Computed values

At the r2SCAN+rVV10 level, Rb2Sb3 (Fmmm) shows a volume of 41.5 Å³/atom. At the r2SCAN level, TiPdAg2 (P2/m) shows a volume of 16.4 Å³/atom. According to HSE06, NiScAs (F-43m) has an energy of formation of -1.14 eV/atom. At the HSE06 level, BaZnPO4F (Pna2_1) shows a computed band gap of 6.10 eV. At the r2SCAN level, Nb4BaO6 (P4/mmm) shows a net moment of 0.00 μB/atom. At the HSE06 level, Ta2O5 (P6/mmm) shows a net moment of 0.00 μB/atom. According to the study of doping limits (r2SCAN, against HSE06's band edges), Sn3Cd5Ge2N10 (Pna2_1) has a n-type doping limit below the conduction-band bottom of -1.78 eV and a p-type doping limit above the valence-band top of 1.52 eV. At the r2SCAN level, Be2GeSiAs4 (I-4) shows a bulk modulus of 80 GPa. According to r2SCAN, Hf2MgLi2N4(0001) (R-3m) has a surface energy of 0.50 J/m2. In the lab, AlSb (F-43m) shows a formation enthalpy of -50.4 kJ/mol. At the r2SCAN+rVV10 level, AlSb shows an energy of formation of -0.24 eV/atom. At the r2SCAN level, Ti8N9(110) (I4/mmm) shows a work function of 3.38 eV. At the r2SCAN+D4 level, BiGeTeSeI (R3m) shows a volume of 31.8 Å³/atom. According to HSE06, CuLu2NaSe4 (R3m) has a computed least direct gap of 2.43 eV and a computed band gap with spin-orbit coupling of 1.76 eV. Experiment gives InN (wurtzite, P63mc) a formation enthalpy of -4.6 kcal/mol (298 K). According to r2SCAN, 4H-InN has an energy of formation of -0.09 eV/atom. According to r2SCAN, In3CdMgCu3Si4S16 (Pc) has a shear modulus of 21 GPa and a Young's modulus of 54 GPa. At the an estimate of Ce³⁺'s light (PBEsol ΔSCF and a learned potential's force constants, scaled to measurement) level, Li4Sr2CaGe2N6 (Cm) (site: Sr) shows an estimated energy of Ce³⁺'s 5d-4f emission of 2.11 eV. According to r2SCAN+rVV10, the (001) surface of V2Mo3O12 (P21/c) has an ionization energy of 5.93 eV. According to r2SCAN+U, V3CdMg4F16 (Imm2) has a shear modulus of 36 GPa and a Young's modulus of 96 GPa. At the r2SCAN+rVV10 level, Mg2HfSn2Se8 (P212121) shows a shear modulus of 21 GPa and a Young's modulus of 55 GPa. According to r2SCAN+rVV10, BiPb2Eu (P4/mmm) has an elongation of the equilibrium shape of 1, a flatness of the equilibrium shape of 1.09, a mean surface energy of the equilibrium shape of 0.63 J/m², a formation energy of a 5 nm particle of -0.380 eV per atom and a sphericity of the equilibrium shape of 0.94. According to r2SCAN, Co2Fe3B3(111) (I-42m) has a surface energy of 2.61 J/m2. Experimentally, CoFe2 (phase not stated) has a saturation magnetisation of 2.43 T (298 K, saturation induction, approximate composition). At the r2SCAN level, CoFe2 (I4/mmm) shows a largest atomic moment of 2.94 μB, a magnetisation of 2.52 T, a size of the spin polarisation at Fermi level of 13 % and a lead of parallel spins over the best other order of 279 meV per magnetic atom. At the HSE06 level, InGeI3 (Pnma) shows a computed least direct gap of 2.57 eV and a computed band gap with spin-orbit coupling of 2.21 eV. At the r2SCAN level, Li2Pd2B (P4/mbm) (face: (0 0 1)) shows a mean surface energy of the equilibrium shape of 1.21 J/m², a share of the equilibrium shape on its main form of face of 31 %, a flatness of the equilibrium shape of 1.54, an elongation of the equilibrium shape of 1, a sphericity of the equilibrium shape of 0.93 and a formation energy of a 5 nm particle of -0.256 eV per atom.